DFT results

[PBE0@PBE] 3C-silicon carbide (space group F-43m), +3% biaxial strain in the (111) plane, other dimensions held: theoretical band gap = 2.78 eV [measured: unstrained SiC (F-43m): band gap = 2.3 eV]
[HSE06@PBE] SnSe (tin selenide), 2D sheet: theoretical band gap = 1.12 eV